TaTi3Si4 in Pmmm was studied in r2SCAN, where its mean atomic volume equals 14.8 A^3/atom.

Within PET-MAD-S 1.6 (machine-learned potential), monoclinic Ge3Sn in C2/m, monoclinic is found to have a mean atomic volume of 26.2 A^3/atom.

2H-stannic sulfide in P-3m1, trigonal was studied in PBE+D3(BJ), where its mean atomic volume equals 22.6 A^3/atom.

Sc2O2Te in I4/mmm was studied in PBE, where its mean atomic volume equals 16.5 A^3/atom.

monoclinic Co2InSb in C2/m, monoclinic (ε_biax = -3% in the (100) plane) was studied in PET-OMAD-S (machine-learned potential), where its mean atomic volume equals 15.5 A^3/atom.

trigonal MoSSe in P3m1, trigonal was studied in GFN1-xTB (tight binding) (remark: doubtful: it relaxed to a cell whose proportions differ from the given one's by over 8%), where its mean atomic volume equals 19.0 A^3/atom.

PbCdGeS4 in I-4 (+2.4% biaxial strain in the (001) plane) was studied in PBEsol, where its mean atomic volume equals 27.3 A^3/atom.

B2 LaCd was studied in PBEsol, where its mean atomic volume equals 28.8 A^3/atom. In the lab, LaCd (Pm-3m) shows a volume of 29.66 Å³/atom (diffraction).

Within MACE-MPA-0+D3(BJ) (machine-learned potential), monoclinic CPb2O6 in C2, monoclinic is found to have a mean atomic volume of 12.2 A^3/atom.

trigonal GaAlN2 in P3m1, trigonal (ε_biax = +2% in the (11-20) plane) was studied in PBE, where its mean atomic volume equals 11.8 A^3/atom.

Within MACE-MPA-0 (machine-learned potential), AgCu6In5 in P3m1 (at 8 GPa) is found to have a mean atomic volume of 16.8 A^3/atom.

rhombohedral HfZr2SiSe8 in R3m, rhombohedral (under 4 GPa) was studied in PET-OMAD-S (machine-learned potential), where its mean atomic volume equals 19.7 A^3/atom.

Within LDA, rock salt lithium bromide is found to have a mean atomic volume of 18.9 A^3/atom. Experimentally, it has a volume of 20.81 Å³/atom (diffraction).

Within SevenNet-l3i5 (machine-learned potential), tetragonal TaNb2C3 in I4/mmm, tetragonal is found to have a mean atomic volume of 11.4 A^3/atom.

Within PET-OMAD-S (machine-learned potential), willemite-II Si3N4 in I-43d (+1% biaxial strain in the (001) plane) is found to have a mean atomic volume of 9.7 A^3/atom. In the lab, unstrained Si3N4 (P63/m) shows a volume of 10.39 Å³/atom (200 K, diffraction).

trigonal Zn2GeGa5 in P3m1, trigonal was studied in PET-MAD-S 1.6 (machine-learned potential), where its mean atomic volume equals 19.7 A^3/atom.